DFT results

orthorhombic Nb₂WMo₅ in No. 44 / r2SCAN+rVV10 / density of states N(E) averaged over approximately E_F ± 0.2 eV 0.448 states/eV per atom
Sn6H18F2N2Pd in C2/m / optB88-vdW / calculated band gap E_g 2.06 eV
HfMo5 in Cmmm / HSE06 / average volume per atom 16.2 Å³/atom
Na2AlVO4 in P2/m / MACE-MPA-0 (machine-learned potential) (remark: not the ground state) / average volume per atom 10.6 Å³/atom
hexagonal TaNbIr₆ in No. 187 / HSE06 / calculated band gap E_g 0.00 eV
orthorhombic Sc₆CrIr₅ in No. 71 / PBEsol / magnetic moment 0.25 μ_B/atom
tetragonal AuCu₂S₂ in No. 139 / vdW-DF / E_form -0.16 eV per atom
Sr2NiO4 in Fd-3m / MS1 / maximum atom-resolved spin moment 1.629 Bohr magnetons
tetragonal Mg₇MnO₈ in No. 123 / r2SCAN / average volume per atom 9.5 Å³/atom
hexagonal Sc₄InSnC₂ in No. 187 / r2SCAN / density 4.937 g/cm³ / ⟨d_NN⟩ 2.514 angstrom / lattice parameter a 3.362 angstrom / unit-cell edge length c 15.03 angstrom / ⟨d_NN⟩ (Sc site, 3-fold coordination) 2.292 angstrom
Mg3SnSi2O8 in C2/m, -2% biaxial strain in the (100) plane / SevenNet-0 (machine-learned potential) / average volume per atom 12.4 Å³/atom
monoclinic Ir₇Ni₃ in No. 12 / PBEsol / lattice parameter a 13.51 angstrom / cell parameter along the b axis 3.750 angstrom / unit-cell edge length c 5.294 angstrom / density 19.25 g/cm³ / ⟨d_NN⟩ 2.605 angstrom / β (conventional cell) 102.0 °
tetragonal TaVIr₂ in No. 107 / r2SCAN+rVV10 (remark: doubtful: it includes the strain energy of another functional's geometry) / E_form -0.60 eV per atom
orthorhombic Au₇Ag₂In₂ in No. 71 / r2SCAN / lattice parameter a 3.981 angstrom / cell parameter along the b axis 8.200 angstrom / unit-cell edge length c 12.80 angstrom / density 14.50 g/cm³ / ⟨d_NN⟩ 2.845 angstrom
tetragonal Co₂PdPt₄ in No. 107 / rMS-RPBEl / density of states N(E) averaged over approximately E_F ± 0.2 eV 1.122 states/eV per atom / spin polarization near the Fermi level -26.97 % / maximum atom-resolved spin moment 2.103 Bohr magnetons
orthorhombic CuAlSSe in No. 24, +2% biaxial strain in the (010) plane / r2SCAN / E_strained − E_unstrained 4.568 meV/atom / average of the two in-plane principal stresses (tension taken as positive) 1.856 GPa
tetragonal Mo₂FeB₂ in No. 127, +2.4% biaxial strain in the (110) plane / SevenNet-l3i5 (machine-learned potential) / average volume per atom 10.8 Å³/atom; vs observed: unstrained Mo2FeB2 (P4/mbm): volume = 10.60 Å³/atom (diffraction)
monoclinic Cu₂NiO₂ in No. 15, spins up-up-down-down / r2SCAN / calculated band gap E_g 0.42 eV
Mg3TeSe2 in Immm / PBEsol (remark: without LO-TO splitting) / highest-frequency Γ mode without LO–TO splitting 258 cm-1
rhombohedral Cu₄In₃Sn₃Sb₂ in No. 160 / MACE-MPA-0 (machine-learned potential) / E_form 0.02 eV per atom
tetragonal Na₄TeO₅ in No. 79 / HSE06 / lattice parameter a 7.302 angstrom / unit-cell edge length c 4.854 angstrom / density 3.843 g/cm³ / ⟨d_NN⟩ 2.054 angstrom / minimum first-shell coordination distance d_min of Na 2.307 angstrom / largest Na–ligand distance in the first coordination shell 2.753 angstrom
trigonal Hg₂ZnSb₂ in No. 156, +1% biaxial strain in the (0001) plane / TM / density of states N(E) averaged over approximately E_F ± 0.2 eV 0.366 states/eV per atom / E_strained − E_unstrained 1.099 meV/atom / average of the two in-plane principal stresses (tension taken as positive) 0.813 GPa
monoclinic Si₂H₂Cl₄ in No. 14, on the lattice of Ge2H2Cl4 / LDA (remark: doubtful) / electron effective mass m* 1.27 mₑ
hexagonal Hf₄MgN₂Se in No. 187 / r2SCAN / calculated band gap E_g 0.00 eV